Calculated properties

- GaSbO4 [P3121]: WC (remark: doubtful: it includes the strain energy of another functional's geometry) ΔH_f -1.37 eV per atom
- atokite (SnPd3): BLYP bulk modulus 111 GPa
- MoSiAs [P4/nmm]: PBE lowest q = 0 optical phonon frequency ν_opt (minus sign if imaginary) 123.2 1/cm
- HfZrTaSe6, atomically thin sheet, +1.5% biaxial strain in its plane: LDA workfunction 5.23 eV
- C15 ScAl2 [Fd-3m], +3% biaxial strain in the (001) plane: PBEsol calculated density 2.937 g/cm3, average nearest-neighbour interatomic distance 2.828 angstrom, shortest Sc–neighbor distance in the first coordination shell 3.109 angstrom, distance from scandium to the furthest atom in its first coordination sphere 3.313 angstrom, ε_⊥ (normal to the (001) plane) -1.127 %; vs experimental value: unstrained ScAl2 (Fd-3m): density 3.017 g/cm³ (X-ray density)
- CdNi2O4 [Fd-3m]: LDA (remark: doubtful: the average over energy may be far from the value at the Fermi level itself, and can even change the other way) electronic density of states near the Fermi level (within about 0.4 eV) 0.599 states/eV per atom, spin polarisation in the vicinity of the Fermi level 54.94 %
- TiSe2, atomically thin sheet, on the lattice of TaSe2: PBEsol calculated VBM–CBM gap 0.00 eV
- WMo3N4 [No. 12], +2.4% biaxial strain in the (100) plane: PET-MAD-S 1.6 (machine-learned potential) volume 10.3 Å³ per atom
- BaSrCdAs2 [P3m1]: PBE C44 20.87 GPa
- RhCo2Al6 [P4/mmm], at 4 GPa: LDA calculated VBM–CBM gap 0.00 eV
- In2PSb [No. 115]: PET-MAD-S 1.6 (machine-learned potential) bulk modulus 53 GPa
- AlGa3P4 [No. 215], -1.2% biaxial strain in the (001) plane: PBEsol lowest q = 0 optical phonon frequency ν_opt (minus sign if imaginary) 93.54 1/cm, average high-frequency dielectric constant 9.964, mean long-wavelength refractive index 3.157
- Sr2ZrTiO6 [No. 87]: PBE ΔH_f -3.23 eV per atom
- Ta6WB7 [C2/m]: r2SCAN calculated density 13.41 g/cm3, average nearest-neighbour interatomic distance 2.270 angstrom, lattice parameter a 10.20 angstrom, lattice parameter b 4.569 angstrom, length of lattice vector c 7.219 angstrom, conventional unit-cell parameter β 98.11 °
- VWN [No. 8]: PET-MAD-S 1.6 (machine-learned potential) ΔH_f -0.63 eV per atom
- Ba2Zr7O16 [No. 148]: PBEsol ΔH_f -3.47 eV per atom
- WSSe [No. 160], +1.5% biaxial strain in the (0001) plane, other dimensions held: SevenNet-l3i5+D3(BJ) (machine-learned potential) strain energy per atom 6.254 meV per atom, half-trace of the in-plane stress tensor (compression negative) 3.575 GPa
- TaMoS4 [No. 187]: PBEsol (remark: doubtful: it includes the strain energy of another functional's geometry) ΔH_f -1.04 eV per atom
- Cu2GaAlO4 [No. 58], -3% biaxial strain in the (001) plane: PBEsol strain energy per atom 28.19 meV per atom, half-trace of the in-plane stress tensor (compression negative) -14.63 GPa
- wurtzite InP: PBE volume 26.4 Å³ per atom; vs experimental value: InP (F-43m): volume 25.41 Å³/atom (diffraction)
- orthorhombic FeTe2, -3% uniaxial strain along [010], other dimensions held: PBE strain energy per atom 14.37 meV per atom, σ_uniaxial (tensile > 0) -7.458 GPa
- GaAl3N4 [R-3m], +0.75% biaxial strain in the (11-20) plane: PBE calculated E_g^dir 3.452 eV; vs experimental value: Al0.75Ga0.25N (alloy, wurtzite, P63mc): band gap 5.25 eV (film, 300 K, deep-UV photoluminescence)
- delta-WN, +1% biaxial strain in the (0001) plane: LDA ε_⊥ (normal to the (0001) plane) -0.728 %
- Li5Cl4Br [No. 139], at 12 GPa: PET-OMAD-S (machine-learned potential) lowest q = 0 optical phonon frequency ν_opt (minus sign if imaginary) 60.22 1/cm